Computed values

| crystal | symmetry | system | theory | remark | result | measured |
|---|---|---|---|---|---|---|
| Cu1 Ge1 Mg2 O4 | No. 8 | ε_[001] = +1.5%, uniaxial | rev-vdW-DF2 | - | cell volume per atom 10.5 Å³/atom | - |
| Mo1 P3 Ta1 W1 | No. 187 | P6̄m2 ordering, 14% unlike pairs | SevenNet-l3i5 (machine-learned potential) | - | bulk modulus 238 GPa | - |
| Ge1 Si1 | No. 156 | (0001) biaxial strain, ε = +1.6% | Tersoff (force field) | without LO-TO splitting | highest phonon wavenumber at q = 0 (without LO–TO splitting) 496 cm^-1 | Si0.5Ge0.5 (diamond-type random alloy, Fd-3m): highest zone-centre phonon = 490 cm⁻¹ (film, 300 K, Raman scattering) |
| Cd1 Te4 Zn3 | No. 156 | (0001) biaxial strain, ε = -1.2% | bond-order (force field) | - | strain-induced change in total energy 2.168 meV/atom; average of the two in-plane principal stresses (tension taken as positive) -1.034 GPa | - |
| Hf1 Se8 Ti1 Zr2 | No. 160 | at 4 gigapascals | PBEsol | - | volumetric change -4.422 % | - |
| Mo1 Se2 Te2 W1 | No. 187 | +1.5% (0001) biaxial strain, out-of-plane dimension fixed | r2SCAN+D3(BJ) | - | strain-induced change in total energy 5.899 meV/atom; average of the two in-plane principal stresses (tension taken as positive) 2.792 GPa | - |
| Al2 N3 Sc1 | No. 186 | constrained to the GaAl₂N₃ lattice | HSE06 | - | calculated direct gap Eg,dir 4.500 eV | - |
| Ge1 O4 Si1 | No. 216 | constrained to the ZrSiO₄ lattice | PBE | - | lowest ω_opt(Γ) (< 0 if imaginary) 153.7 cm^-1; ne − no 0.000 | - |